Calculated properties

We ran anisotropic Eliashberg theory in PBEsol on LiCu2Sn in P63/mmc and found that its Tc (aniso. Eliashberg) is 0.0 K.
We ran anisotropic Eliashberg theory in PBEsol on Y₃Ge₅ in P-62m, No. 189 and found that its Tc (aniso. Eliashberg) is 2.4 K.
When AuCu3-type ThSn₃ is calculated with anisotropic Eliashberg theory in PBEsol, the Tc (aniso. Eliashberg) is 1.6 K. Experimentally, ThSn3 (Pm-3m) has a superconducting temperature of 3.33 K (L1_2).
We ran anisotropic Eliashberg theory in PBEsol on TlBi₂ in Cmmm, No. 65 and found that its Tc (aniso. Eliashberg) is 4.6 K. Measurements on TlBi2 (P6/mmm) find a superconducting temperature of 6.2 K (by resistivity, magnetisation and heat capacity, on a polycrystal).
When Re2AlSi in P4mm is calculated with anisotropic Eliashberg theory in PBEsol, the Tc (aniso. Eliashberg) is 0.8 K.
When ThRhP in I4₁md, No. 109 is calculated with anisotropic Eliashberg theory in PBEsol, the Tc (aniso. Eliashberg) is 4.9 K.
When Ti₂TaN in R-3m, No. 166 is calculated with anisotropic Eliashberg theory in PBEsol, the Tc (aniso. Eliashberg) is 1.2 K.
When Ti₃Re₃BeSi₂ in P-62m, No. 189 is calculated with anisotropic Eliashberg theory in PBEsol, the Tc (aniso. Eliashberg) is 1.9 K.
We ran anisotropic Eliashberg theory in PBEsol on thorium monoantimonide in Fm-3m, No. 225 and found that its Tc (aniso. Eliashberg) is 0.0 K.
We ran anisotropic Eliashberg theory in PBEsol on Au₂TlPb₃ in P-4m2, No. 115 and found that its Tc (aniso. Eliashberg) is 2.3 K.
When PdAsS in Pmn2₁, No. 31 is calculated with anisotropic Eliashberg theory in PBEsol, the Tc (aniso. Eliashberg) is 1.9 K.
We ran anisotropic Eliashberg theory in PBEsol on Li₂AgB in P-3m1, No. 164 and found that its Tc (aniso. Eliashberg) is 13.1 K.
We ran anisotropic Eliashberg theory in PBEsol on CeRhIn in P-62m, No. 189 and found that its Tc (aniso. Eliashberg) is 0.0 K.
We ran anisotropic Eliashberg theory in PBEsol on ThSiI in P-3m1, No. 164 and found that its Tc (aniso. Eliashberg) is 0.0 K.
When LiNb₂B₂ in P4/mbm, No. 127 is calculated with anisotropic Eliashberg theory in PBEsol, the Tc (aniso. Eliashberg) is 3.1 K.
When Ca2GaAlSi2 in P-6m2 is calculated with anisotropic Eliashberg theory in PBEsol, the Tc (aniso. Eliashberg) is 2.5 K.